| compound | space group | case | theory | result | experiment |
|---|---|---|---|---|---|
| Sc$_{3}$GaO$_{6}$ | P-3m1 | - | revM11 | calculated smallest direct gap 9.659 eV | - |
| ceria (CeO$_{2}$) | Fm-3m | ε = +2.4% along [110], all other strain components zero | r2SCAN | calculated smallest direct gap 2.147 eV | unstrained CeO2 (cubic fluorite, Fm-3m): smallest direct gap 3.27 eV (powder, UV-vis absorption) |
| wurtzite magnesium selenide | P6$_{3}$mc | - | RS-DDH | calculated smallest direct gap 4.117 eV | MgSe (zinc blende, F-43m): band gap 4.05 eV (300 K) |
| lanthanum lutetium oxide | P-6m2 | - | DD-r²SCANH+SOC | calculated smallest direct gap 4.803 eV | LaLuO3 (Pnma): optical gap 5.6 eV (at an unstated temperature, on a single crystal) |
| zinc silicon nitride | I-42d | +2% (110) biaxial strain, out-of-plane dimension fixed | PBEsol | calculated smallest direct gap 3.105 eV | - |
| Sn$_{3}$Se$_{3}$S$_{2}$Te | P1 | - | LDA | calculated smallest direct gap 0.601 eV | - |
| Al$_{7}$AsSb$_{6}$ | R3m | - | HSE06 | calculated smallest direct gap 1.068 eV | - |
| Ba$_{4}$N$_{2}$HI | R-3m | +0.75% strain applied along the [0001] axis | HSE06 | calculated smallest direct gap 2.087 eV | - |
| Mg2H2O3 | P-3m1 | -2% uniaxial strain along [11-20] | r²SCAN+D3(BJ) | calculated smallest direct gap 4.884 eV | - |
| CsAlSbH | R3m | with the lattice vectors of RbAlSbH | HSE06 | calculated smallest direct gap 2.659 eV | - |
| Li$_{2}$TlAsI$_{6}$ | R-3 | +1% strain applied along the [0001] axis | HSE06 | calculated smallest direct gap 2.737 eV | - |
| t-hafnium oxide | - | ε = +4.5% along [001], all other strain components zero | HSE06 | calculated smallest direct gap 6.497 eV; energy relative to the unstrained cell 17.93 meV/atom; uniaxial stress, positive in tension 11.16 GPa | unstrained HfO2 (phase not stated): smallest direct gap 5.9 eV |